DFT results

compound	symmetry	system	theory	remark	result	expt.
Au2PdIn	P3m1	-	LDA	-	average DOS within approximately ±0.2 eV of the Fermi level 0.363 states/eV per atom	-
ordered Cd₀.₅Zn₀.₅Se₀.₅S₀.₅	Pmm2	-3% biaxial strain in the (001) plane	PBE	-	unit-cell parameter a 3.953 angstrom; unit-cell edge length b 4.000 angstrom; unit-cell edge length c 6.100 angstrom; ρ 4.973 g/cc; average nearest-neighbor distance 2.442 angstrom; minimum first-shell distance around Zn 2.375 angstrom	-
NaCl-type BaS	-	+1% uniaxial strain along [001]	PBEsol	-	volume per atom 32.1 A^3/atom	unstrained BaS (Fm-3m): volume = 32.58 Å³/atom (diffraction)
BeZn3S4	P3m1	-	PET-OMAD-S (machine-learned potential)	-	C44 32.06 GPa; ν_VRH 0.298; vL (polycrystal) 5.779 km/s; transverse elastic wave velocity in the polycrystal 3.101 km/s; Debye characteristic temperature from elastic data 393.6 K	-
BaLiP	P-62m	-	PBEsol	-	bulk elastic modulus 40 GPa	-
I₂V	P-3m1	-	LDA	-	C33 24.49 GPa; C44 8.26 GPa; largest local magnetic moment (spin contribution) 3.183 Bohr magnetons; ν_VRH 0.257	-
ordered Ba₀.₅Sr₀.₅TiO₃	P4/mmm	-3% uniaxial strain along [001]	PBEsol	-	CBM effective mass 0.55 m₀	-
CoGa₅Tb	P4/mmm	+1.2% biaxial strain in the (100) plane	PBE	-	unit-cell edge length c 6.882 angstrom; ρ 7.569 g/cc; average nearest-neighbor distance 2.636 angstrom; minimum first-shell distance around Co 2.477 angstrom; longest Co bond length in the first coordination shell 2.508 angstrom; out-of-plane strain ε⊥ for the (100) orientation -0.550 %	unstrained CoGa5Tb (HoCoGa5 type, P4/mmm): a = 4.217, c = 6.809 Å
Au₃Pb	Fm-3m	-	PET-OMat-S (machine-learned potential)	-	min. optical phonon freq. at Γ (imag. as negative) 62.19 cm-1	-
Li₇O₆Zr	R3	-	r2SCAN	doubtful: it includes the strain energy of another functional's geometry	formation energy from the elements -2.30 eV atom⁻¹	-
N₂ScY	P4/mmm	+2% uniaxial strain along [110]	SevenNet-0 (machine-learned potential)	-	energy difference ΔE with respect to the unstrained lattice 3.909 meV/atom; uniaxial stress (+ tensile, − compressive) 4.617 GPa	-
cubic MgO₆Pb₂W	-	-	PET-MAD-S 1.6 (machine-learned potential)	-	volume per atom 12.6 A^3/atom	MgO6Pb2W (Pnma): volume = 12.90 Å³/atom (diffraction)